First-principles data

Calculations on NbSe3 (space group Cmcm) with rev-vdW-DF2 yield a crystal density of 6.39 g/cc, an energy relative to competing phases of 51 meV per atom and a density of states at the Fermi level of 0.42 per eV per atom. As measured, NbSe3 (monoclinic, Pm) has a density of 6.406 g/cm³. With HSE06, we obtain for Sr2IrO5 (space group Pnma) a calculated bandgap energy of 1.94 eV. With r2SCAN, we obtain for orthorhombic TiNiSi (201) (spin polarization neglected) a WF of 4.18 eV. Calculations on antiperovskite Sc3AlN with r2SCAN yield a V/N of 17.1 Å^3/atom. With r2SCAN, we obtain for interstitial Cl in Co2AlSi2 (space group P-3m1) a change in cell volume induced by one extra chlorine atom of 16.6 Å3 and a net cell magnetic moment change ΔM for one added Cl atom of 0.71 Bohr magnetons. With r2SCAN, we obtain for Mg6Ni (space group Cmcm) a V/N of 19.8 Å^3/atom. With HSE06, we obtain for NaAl(SO4)2 (space group C2/m) a calculated bandgap energy of 7.85 eV. Calculations on Y2SnI2 (space group R-3m) with r2SCAN+rVV10 yield a magnetic moment per atom of 0.00 μ_B/atom. With HSE06, we obtain for ScIn(BO3)2 (space group R-3) a calculated smallest valence-to-conduction band separation at the same k-point of 6.29 eV and a calculated band gap including spin-orbit coupling of 5.98 eV. With r2SCAN+rVV10, we obtain for ScTe (100) (space group Fm-3m) a surface energy per unit area of 0.43 J/m². With HSE06, we obtain for Ga2MoO6 (space group Pbcn) a calculated smallest valence-to-conduction band separation at the same k-point of 3.14 eV and a calculated band gap including spin-orbit coupling of 3.12 eV. Calculations on La2MnVO6 (space group P2_1/c) with r2SCAN yield a V/N of 12.3 Å^3/atom. With r2SCAN, against HSE06's band edges, we obtain for Ag_{Mg} in MgBe2S3 (space group Cc) an acceptor level position above Ev of 1.56 eV and a deepest defect energy level (above the VBM or below the CBM, whichever is closer) of 1.56 eV. With r2SCAN, we obtain for BaTaO2N (space group P4/mmm) a crystal density of 8.76 g/cc, an energy relative to competing phases of 76 meV per atom and an atomisation energy per atom of 6.68 eV/atom. Calculations on Mn12Ge5 (01-12) (space group R32) with r2SCAN yield a r2SCAN molecular adsorption energy of H2O of -0.70 eV. Calculations on DySiO (space group R-3m) with vdW-DF3-opt2 yield a V/N of 17.0 Å^3/atom. Calculations on Tb5Zn4Tl (space group P4/mmm) with r2SCAN yield a V/N of 23.4 Å^3/atom. With r2SCAN+rVV10, we obtain for CaAl2O4 (space group Fd-3m) a magnetic moment per atom of 0.00 μ_B/atom. Calculations on PrIn2Sn (space group P4/mmm) with r2SCAN yield an E_f of -0.57 eV/atom. With r2SCAN, we obtain for Ni4Al (001) (space group P4/mmm) a surface energy per unit area of 2.34 J/m². Calculations on Rb2SiAs2 (space group Ibam) with HSE06 yield a calculated smallest valence-to-conduction band separation at the same k-point of 2.05 eV and a calculated band gap including spin-orbit coupling of 1.70 eV. With r2SCAN+U, we obtain for CuCrTeO6 (210) (space group P4_2nm) a surface energy per unit area of 0.93 J/m². With HSE06+D3, we obtain for Cu2Ga2Te3Se (space group C2) a V/N of 24.9 Å^3/atom. Calculations on the (11-20) surface of NiAs-type IrSn (space group P63/mmc) with r2SCAN yield a surface energy per unit area of 1.59 J/m². Calculations on Ag3GeTe4 (100) (space group Pm-3m) with RPBE yield a RPBE adsorption energy of H of 0.24 eV. With HSE06, we obtain for Zr8TaV15O56 (space group R3) a calculated band gap including spin-orbit coupling of 4.05 eV. With HSE06, we obtain for wurtzite CoO (space group P6_3mc) an E_f of -1.49 eV/atom. When CoO (cubic, Fm-3m) is measured, the formation enthalpy is -239.3 kJ/mol (298 K). With PET-MAD, we obtain for GdIr2B2 (111) (space group Fddd) an adsorption energy of intact H2O from a machine-learned potential, with geometries optimized by the same potential of -1.24 eV. Calculations on NbGa3 (space group Pm-3m) with r2SCAN yield a V/N of 15.9 Å^3/atom. In the lab, NbGa3 (I4/mmm) shows a volume of 15.65 Å³/atom (293 K, diffraction). With HSE06, as a correction to r2SCAN+rVV10, we obtain for Ag2ZnSiSe3S (001) (space group Cm) an ionization potential from the HSE06 hybrid functional of 4.97 eV and a HSE06 electron affinity of 3.30 eV. Calculations on Tl2Mn2O7 (space group Fd-3m) with r2SCAN (remark: the magnetic order is undecided) yield a maximum atomic magnetic moment μ_max of 2.56 Bohr magnetons, a μ_0M_s of 0.57 T and an energy by which FM order is favored over the best competing order of 5 meV per magnetic atom. Measurements on Tl2Mn2O7 (Fd-3m) find an ordered moment of 2.5 μB (polycrystal, for Mn, 50 K, neutron powder diffraction) and a saturation magnetisation of 0.4 T. Calculations on Hf2Zr6Pd3Ag (space group P4/mmm) with r2SCAN yield a specific surface energy of the easiest face in its most favourable termination of 1.12 J/m² and a work function ϕ of the energetically favoured termination of the easiest-to-form crystal face of 3.99 eV.